First-principles data

Crystal & Symmetry & System & experiment & Method & Remark & Result \\
\hline
Ga$_3$AlP$_2$As$_2$ & Pmm2 & ε_[001] = +1%, uniaxial & - & PET-OMat-S (machine-learned potential) & - & atomic volume 22 Å³/atom \\
KClF$_2$ & R-3m & - & - & PBEsol+D3 & - & formation enthalpy -1.8 eV atom⁻¹ \\
TiMo$_3$Co$_8$ & P-4m2 & -1% biaxial strain parallel to (001) & - & PET-OMat-S (machine-learned potential) & - & elastic strain energy 2.940 meV atom⁻¹; average in-plane normal stress (+ tensile, − compressive) -3.997 GPa \\
BST 50/50 & I4mm & -1.2% biaxial strain parallel to (001) & - & PBEsol & - & elastic strain energy 3.830 meV atom⁻¹; average in-plane normal stress (+ tensile, − compressive) -4.035 GPa \\
Si$_3$GeSn$_2$ & Imm2 & - & - & GLLB-SC & - & theoretical band gap 0.4 eV \\
MgCdZn$_3$S$_5$ & R3m & - & - & PBE+D4 & - & theoretical minimum direct band gap 1.645 eV \\
Al$_4$As$_3$Sb & Amm2 & - & - & HSEsol & - & theoretical band gap 1.4 eV \\
KAlSiO4 & P31c & -3% biaxial strain in the (0001) plane & - & PBEsol & without LO-TO splitting & top zone-centre optical mode 1094 cm-1 \\
chromium oxide bromide & - & nanosheet, strained -1.5% along both in-plane axes & - & PBE & - & theoretical band gap 0.6 eV \\
KLiNb$_2$O$_6$ & R32 & - & - & MACE-MPA-0 (machine-learned potential) & without LO-TO splitting & top zone-centre optical mode 865 cm-1 \\
silicon(IV) selenide & P3$_1$21 & - & SiSe2 (Ibam): volume 28.25 Å³/atom (diffraction) & r2SCAN & - & atomic volume 26 Å³/atom \\
WTiO$_4$ & Pmn2$_1$ & - & - & r2SCAN & doubtful: the average over energy may be far from the value at the Fermi level itself, and can even change the other way & density of states N(E) averaged over approximately E$_F$ ± 0.4 eV 0.387 states/eV per atom \\
tin(IV) oxide & - & nanosheet & - & LDA & - & IP 8.7 eV \\
cadmium aluminum sulfide & I-4 & external pressure of 4 GPa & - & PBE+D3(BJ) & - & conduction-band effective mass 0.37 m_0 \\
CoPt$_2$NiSi$_4$ & Pm & [001], [010] shear strain component = +2.25% & - & PBEsol & - & density of states N(E) averaged over approximately E$_F$ ± 0.2 eV 0.260 states/eV per atom; elastic strain energy 2.426 meV atom⁻¹; shearing stress (τ) 2.626 GPa \\
Ir$_3$NiSi$_4$ & R3 & - & - & PBEsol & - & density of states N(E) averaged over approximately E$_F$ ± 0.2 eV 0.287 states/eV per atom \\
LiH$_2$OCl & Cmcm & +1.5% biaxial strain parallel to (100) & - & r2SCAN & - & theoretical band gap 6.1 eV \\
Y$_2$GeSiO$_7$ & Cm & +1.5% biaxial strain parallel to (010) & - & GW (G0W0@PBE) & - & theoretical minimum direct band gap 6.446 eV \\
Ge$_3$Si$_7$ & R3m & - & - & PBE & - & hole effective mass (harmonic mean over directions) 0.157 m_0 \\
Pt$_2$Al$_3$ & P-3m1 & - & formation enthalpy -475 kJ/mol (quoted from the de Boer and Pretorius compilations) & vdW-DF-cx & doubtful: it includes the strain energy of another functional's geometry & formation enthalpy -0.9 eV atom⁻¹ \\
Au & Fm-3m & +1.5% biaxial strain in the (001) plane & unstrained Au (Fm-3m): volume 16.88 Å³/atom (293 K, diffraction) & SevenNet-0 (machine-learned potential) & - & atomic volume 18 Å³/atom \\
Pb$_3$HfTi$_2$O$_9$ & Cmmm & - & - & r2SCAN & - & atomic volume 13 Å³/atom \\
GaScAl2O6 & I-42m & - & - & PBE & doubtful: it includes the strain energy of another functional's geometry & formation enthalpy -2.5 eV atom⁻¹ \\
MgCu$_6$Zn & P4/mmm & +0.8% biaxial strain parallel to (110) & - & CHGNet 0.3.0 (machine-learned potential) & - & elastic strain energy 0.728 meV atom⁻¹; average in-plane normal stress (+ tensile, − compressive) 1.106 GPa \\
TaPtSe$_4$ & P2/m & - & - & LDA & doubtful: it includes the strain energy of another functional's geometry & formation enthalpy -0.5 eV atom⁻¹ \\
Mg2CdSe2S & Cmc21 & - & - & PBEsol & - & formation enthalpy -1.0 eV atom⁻¹ \\
CsCl-type ruthenium monosilicide & Pm-3m & (110) in-plane biaxial strain of +3%, no out-of-plane cell relaxation & - & PET-MAD-S 1.6 (machine-learned potential) & - & elastic strain energy 33.98 meV atom⁻¹; average in-plane normal stress (+ tensile, − compressive) 13.63 GPa \\
Sn$_3$GeO$_8$ & I-42m & -1.2% biaxial strain parallel to (001) & - & PBEsol & - & unit-cell edge length a 4.893 Å; lattice parameter c 10.77 Å; D$_{calc}$ 7.172 g/cm3; average nearest-neighbor distance 1.924 Å; smallest first-neighbour distance of oxygen 1.786 Å; distance from O to its farthest first-shell neighbor 2.234 Å \\
Ge$_2$Ga$_2$Te$_5$ & R3m & -0.75% biaxial strain parallel to (0001) & - & rev-vdW-DF2 & - & elastic strain energy 0.951 meV atom⁻¹; average in-plane normal stress (+ tensile, − compressive) -0.645 GPa \\
MgZnO$_2$ & R-3m & -1% biaxial strain parallel to (0001) & Mg0.5Zn0.5O (alloy): band gap 4.5 eV (film, metastable solid solution) & PBE+D3(BJ) & - & theoretical band gap 2.7 eV \\
Pb$_2$CdSSe$_2$ & Immm & - & - & PBE & - & theoretical band gap 0.3 eV \\
SnSiGe$_2$ & P3m1 & +1% biaxial strain parallel to (0001) & - & PBE & - & unit-cell edge length a 4.200 Å; lattice parameter c 6.874 Å; D$_{calc}$ 4.618 g/cm3; average nearest-neighbor distance 2.543 Å; smallest first-neighbour distance of silicon 2.535 Å; distance from Si to its farthest first-shell neighbor 2.636 Å \\